Calculated properties

formula	symmetry	functional	remark	result	experiment
monoclinic Na₆Si₃OS₈	P2₁/c	r2SCAN+D3	-	calculated E_gap 4.16 eV	Na6Si3OS8 (monoclinic): band gap 3.57 eV
cubic AlSb	-	BLYP	-	zone-centre transverse optical phonon frequency 290 cm⁻¹	zone-centre TO phonon 318.7 cm⁻¹ (zincblende, first-order Raman scattering)
KV2O4(IO3)3	Ima2	B3LYP	-	formation energy -1.18 eV per atom	-
CeRh3	Pm-3m	r2SCAN-L	-	lattice constant a 4.065 Å	a = 4.023 Å (diffraction)
9R-BaRuO₃	R3̄m	DFT-r2SCAN	-	lattice constant a 5.771 Å; lattice parameter c 21.549 Å	a = 5.75, c = 21.6 Å (9R, ceramic)
CsNbB2O6	Pmn21	optB88-vdW	-	lattice constant a 7.596 Å; lattice parameter b 3.985 Å; lattice parameter c 9.741 Å	a = 7.527, b = 3.988, c = 9.717 Å (diffraction, on the paper's own axes)
β-Ga₂O₃	-	DFT-PBEsol	-	formation energy -1.92 eV per atom	formation enthalpy -1100 kJ/mol, or -2.2 eV/atom (298 K)
orthorhombic intermetallic GdPd	Cmcm	vdW-DF3-opt2	in its own antiferromagnetic order	net magnetic moment μ 0.00 μB per atom	-
orthorhombic Mg₁₀Si₃O₁₄(OH)₄	Pnn2	DFT-PBEsol	-	formation energy -2.56 eV per atom	Mg10Si3O14(OH)4 (superhydrous B, Pnnm): formation enthalpy -9328 kJ/mol, or -2.762 eV/atom (298 K, drop-solution calorimetry)
1T-TiSe₂	P3̄m1	AM05	-	mean atomic volume 22.0 Å3/atom	volume 21.60 Å³/atom (diffraction)
defect stannite HgIn₂Te₄	-	r2SCANh	-	clamped-ion dielectric permittivity ε(∞) 8.82	electronic permittivity 8.53 (defect stannite, single crystal, along c, 300 K, infrared reflectivity)
scheelite-type PbMoO₄	-	AM05	-	bulk modulus K 69 GPa	bulk modulus 72 GPa
rhombohedral indium fluoride (InF₃)	R3̄c	optB86b-vdW	-	formation energy -2.59 eV per atom	formation enthalpy -1189.9 kJ/mol (298 K)
AlB2-type LuB₂	-	BEEF-vdW, with its ensemble's spread	-	formation energy -0.67 eV per atom	-
rock-salt TiC	-	HSEsol	-	lattice constant a 4.279 Å	a = 4.327 Å
Sc2Al	P63/mmc	r2SCANh	-	Sc spin moment 0.33 μB	-